Calculated properties

InGaBi2 [P3m1, no. 156]; PET-OMAD-S (machine-learned potential); average volume per atom 35 Å3/atom
TaNb7AlGaGe2 [P1, no. 1]; PET-MAD-S 1.6 (machine-learned potential); average volume per atom 17 Å3/atom
MnAl2Si [P63/mmc, no. 194]; rMS-RPBEl; average volume per atom 14 Å3/atom
S [P3221, no. 154]; r²SCAN+D3(BJ); average volume per atom 24 Å3/atom [measured: S (Fddd): volume 26.15 Å³/atom (293 K, diffraction)]
YIn2GaN4 [P-42m]; DFT (r2SCAN); average volume per atom 15 Å3/atom
ScInZn2Rh2O8 [C2/m, no. 12]; r²SCAN+rVV10; average volume per atom 11 Å3/atom
body-centered cubic Li, uniaxial strain ε = -1.2% along [001]; MEAM (force field); average volume per atom 22 Å3/atom [measured: unstrained Li (Im-3m): volume 21.61 Å³/atom (293 K, diffraction)]
Cs3SO4Cl [P-43m, no. 215]; SevenNet-0 (machine-learned potential); average volume per atom 28 Å3/atom
TiAl4 [R-3m, no. 166]; AM05; average volume per atom 16 Å3/atom
CaBe2P2 [P-3m1]; PET-OMat-S (machine-learned potential); average volume per atom 16 Å3/atom
YSc2In2N5 [Cm], +3% biaxial strain in the (001) plane; DFT (r2SCAN); average volume per atom 13 Å3/atom
Ca2Cu4Te3Se [Cm], at 3 GPa; DFT (PBEsol); average volume per atom 21 Å3/atom
Rb2Te5 [C2/m]; DFT (PBEsol); average volume per atom 38 Å3/atom
Nowotny–Juza LiZnAs, uniaxial strain ε = +1% along [110]; DFT (r2SCAN); average volume per atom 17 Å3/atom
K2NiF4-type Ba2ZrO4, (001) biaxial strain, ε = -3%; DFT (PBEsol); average volume per atom 16 Å3/atom [measured: unstrained Ba2ZrO4 (I4/mmm): volume 17.16 Å³/atom (diffraction)]
ZrAuCu [P-6m2, no. 187]; DFT-LDA; average volume per atom 16 Å3/atom